{"formula": "chalcopyrite BeGeAs2", "xc": "Boltzmann equation in r²SCAN", "share of the lattice thermal conductivity that is tunnelling between modes at 300 K by the Boltzmann equation in r2SCAN [%]": 0.00, "ratio of the best direction's lattice thermal conductivity to the worst's at 300 K by the Boltzmann equation in r2SCAN": 1.03, "lattice thermal conductivity in its worst direction at 300 K by the Boltzmann equation in r2SCAN [W/(m K)]": 45.25, "mean width of the phonons, as a share of their frequency, in r2SCAN at 300 K [%]": 0.2, "mean lattice thermal conductivity at 300 K by the Boltzmann equation in r2SCAN [W/(m K)]": 46.05}
{"formula": "orthorhombic Pt3 Sr2", "sg": "#64", "xc": "r2SCAN meta-GGA", "formation energy [eV per atom]": -0.9}
{"formula": "monoclinic Mn2 O8 Te3", "sg": "#15", "xc": "r²SCAN+U", "density [g/cm³]": 4.99, "energy above competing phases [meV/atom]": -18}
{"formula": "cubic Cu3 La3 Sb4", "sg": "#220", "xc": "AMSET without the carriers' screening of phonons (r²SCAN's bands fitted to HSE06's, with spin-orbit coupling)", "mobility of electrons at 600 K by AMSET [cm²/(V s)]": 266, "peak power factor with electrons at 600 K by AMSET [μW/(cm K²)]": 38.5, "Seebeck coefficient with 10¹⁹ electrons per cm³ at 600 K by AMSET [μV/K]": -273, "peak figure of merit with electrons at 600 K for an assumed lattice": 1.16, "mobility of electrons at 600 K by AMSET along the second-best axis [cm²/(V s)]": 266, "rate at which polar phonons scatter electrons in the pure crystal at 600 K [per ps]": 23.2}
{"formula": "monoclinic I1 Pr3 S8 Si2", "sg": "#15", "xc": "r²SCAN+rVV10", "remark": "4f moments left out", "net magnetic moment [μB per atom]": 0.0}
{"formula": "Y2Pd3Sn5", "sg": "Cmc21", "xc": "r2SCAN meta-GGA", "volume [Å³ per atom]": 22}
{"formula": "tetragonal Ga2 Mg1 S4", "sg": "#82", "xc": "HSE06 hybrid DFT", "calculated least direct gap [eV]": 3.97}
{"formula": "(11-20) trigonal Ca1 Cd1 S1 Se1 surface", "sg": "#156", "xc": "r²SCAN+rVV10", "surface energy [J/m²]": 0.5}
{"formula": "orthorhombic Cd1 Cs1 Nd1 Te3", "sg": "#63", "measured": "volume 38.20 Å³/atom (293 K, diffraction)", "xc": "r²SCAN+rVV10", "volume [Å³ per atom]": 38}
{"formula": "Li4FeSbO6", "sg": "C2", "xc": "r²SCAN+U, with PBEsol+U's ε∞", "largest coupling of a longitudinal thickness vibration [%]": 0.0, "largest longitudinal piezoelectric voltage coefficient [mV m/N]": 7.4, "largest harvesting figure e31,f²/ε [GPa]": 0.1, "largest coupling of a shear thickness vibration [%]": 0.1}
{"formula": "triclinic Cr2 Mn1 O8", "sg": "#2", "xc": "r²SCAN+U", "calculated least direct gap [eV]": 1.76}
{"formula": "CsCl-type RhAl", "xc": "GGA-PBEsol", "phonon-limited resistivity at 300 K along the best direction [μΩ cm]": 4.41, "ratio of the highest to the lowest resistivity by direction": 1.00, "phonon-limited resistivity at 77 K by Ziman's formula [μΩ cm]": 0.52, "rise of the phonon-limited resistivity with temperature at 300 K [% per K]": 0.389, "Drude lifetime of the electrons at 300 K [fs]": 45.8, "plasma energy in PBEsol [eV]": 4.92}
{"formula": "ReTe2", "sg": "P-1", "xc": "r²SCAN+rVV10", "volume [Å³ per atom]": 26}
{"formula": "monoclinic C3 Ti2 V2", "sg": "#12", "xc": "r2SCAN meta-GGA", "volume [Å³ per atom]": 11}
{"formula": "hexagonal K1 Nd3 Te4", "sg": "#194", "xc": "r²SCAN+rVV10", "density [g/cm³]": 5.97, "energy above competing phases [meV/atom]": 5, "states at Fermi level [per eV per atom]": 0.41}
{"formula": "hexagonal C1 Nb2 Si1", "sg": "#194", "case": "spin-orbit: if heavy", "xc": "r2SCAN meta-GGA", "resistivity at 300 K of a square wire 8 nm wide in r2SCAN, with any correction for spin-orbit coupling [μΩ cm]": 26.9}
{"formula": "YZn11Al", "sg": "Imm2", "case": "spin-orbit: if heavy", "xc": "r2SCAN meta-GGA", "phonon-limited resistivity at 300 K along the best direction in r2SCAN, with any correction for spin-orbit coupling [μΩ cm]": 8.61, "ratio of the highest to the lowest resistivity by direction in r2SCAN, with any correction for spin-orbit coupling": 1.61, "phonon-limited resistivity at 77 K by Ziman's formula in r2SCAN, with any correction for spin-orbit coupling [μΩ cm]": 2.03, "rise of the phonon-limited resistivity with temperature at 300 K in r2SCAN, with any correction for spin-orbit coupling [% per K]": 0.355, "Drude lifetime of the electrons at 300 K in r2SCAN, with any correction for spin-orbit coupling [fs]": 12.2, "plasma energy in r2SCAN, with any correction for spin-orbit coupling [eV]": 5.90}
{"formula": "ZrFe3Ge2", "sg": "P63/mmc", "xc": "r2SCAN meta-GGA", "density [g/cm³]": 7.66, "energy above competing phases [meV/atom]": 38, "cohesive energy [eV/atom]": 4.88, "states at Fermi level [per eV per atom]": 0.58}
{"formula": "orthorhombic C3 Mg2", "sg": "#58", "measured": "C3 Mg2 (β, monoclinic, C2/m): bulk modulus 103 GPa", "xc": "r2SCAN meta-GGA", "bulk modulus [GPa]": 96}
{"formula": "Ta2Ge", "sg": "I4/mcm", "xc": "r2SCAN meta-GGA", "net magnetic moment [μB per atom]": 0.0}
{"formula": "tetragonal ordered InSb0.5P0.5", "sg": "#122", "xc": "HSE06+D3", "volume [Å³ per atom]": 29}
{"formula": "TlSe-type TlInTe2", "measured": "volume 32.28 Å³/atom (diffraction)", "xc": "r2SCAN meta-GGA", "volume [Å³ per atom]": 34}
{"formula": "tetragonal Hg8 In1", "sg": "#139", "xc": "vdW-DF-cx", "formation energy [eV per atom]": 0.0}
{"formula": "orthorhombic Fe2 La2 S5", "sg": "#36", "xc": "r2SCAN meta-GGA", "remark": "without LO-TO splitting", "highest zone-center phonon frequency [cm⁻¹]": 340}
{"formula": "ferroelectric LiTaO3", "sg": "R3c", "measured": "thermal conductivity 4.2 W/(m K) (single crystal), thermal conductivity 4.04 W/(m K) (congruent, 48.5% Li/(Li+Ta), bulk)", "xc": "r2SCAN meta-GGA", "lattice thermal conductivity along a at 300 K by the Boltzmann equation in r2SCAN [W/(m K)]": 5.92, "lattice thermal conductivity along b at 300 K by the Boltzmann equation in r2SCAN [W/(m K)]": 5.92, "lattice thermal conductivity along c at 300 K by the Boltzmann equation in r2SCAN [W/(m K)]": 8.28, "free path beyond which half of the heat is carried at 300 K by the Boltzmann equation in r2SCAN [nm]": 20.2, "mean lattice thermal conductivity with one isotope of each element at 300 K by the Boltzmann equation in r2SCAN [W/(m K)]": 6.72, "share of the heat-carrying phonons' scattering that is by four-phonon collisions at 300 K by the Boltzmann equation in r2SCAN [%]": 7.0}
{"formula": "Sc3SeS2", "sg": "P63/mmc", "case": "spin-orbit: if heavy", "xc": "anisotropic Eliashberg theory in r²SCAN", "superconducting temperature by anisotropic Eliashberg theory in r2SCAN, with any correction for spin-orbit coupling [K]": 3.9}
{"formula": "(21-30) hexagonal O2 Rb1 Sc1 surface", "sg": "#194", "xc": "r2SCAN meta-GGA", "surface energy [J/m²]": 0.7}
{"formula": "tetragonal Bi2 In1 Te1", "sg": "#123", "xc": "r²SCAN, intrinsic part, bands filled at 300 K", "spin Hall conductivity in r2SCAN with the spin along its own flow [ħ/e S/cm]": 117, "spin Hall conductivity in r2SCAN [ħ/e S/cm]": 136}
{"formula": "tetragonal In2 Mg2 Pd1", "sg": "#139", "xc": "r2SCAN meta-GGA", "density [g/cm³]": 6.19, "energy above competing phases [meV/atom]": 58, "cohesive energy [eV/atom]": 2.80, "states at Fermi level [per eV per atom]": 0.42}
{"formula": "monoclinic B1 Ca2 N1", "sg": "#12", "xc": "r2SCAN meta-GGA", "density [g/cm³]": 2.20, "energy above competing phases [meV/atom]": 15, "cohesive energy [eV/atom]": 4.61, "states at Fermi level [per eV per atom]": 0.29}
{"formula": "trigonal As2 Te1 Y3", "sg": "#164", "xc": "r²SCAN+rVV10", "shear modulus [GPa]": 51, "Young's modulus [GPa]": 126}
{"formula": "tetragonal ordered Hf0.5Zr0.5TiSb", "sg": "#107", "xc": "r2SCAN meta-GGA", "density [g/cm³]": 8.25, "energy above competing phases [meV/atom]": 4, "cohesive energy [eV/atom]": 5.07, "states at Fermi level [per eV per atom]": 0.50}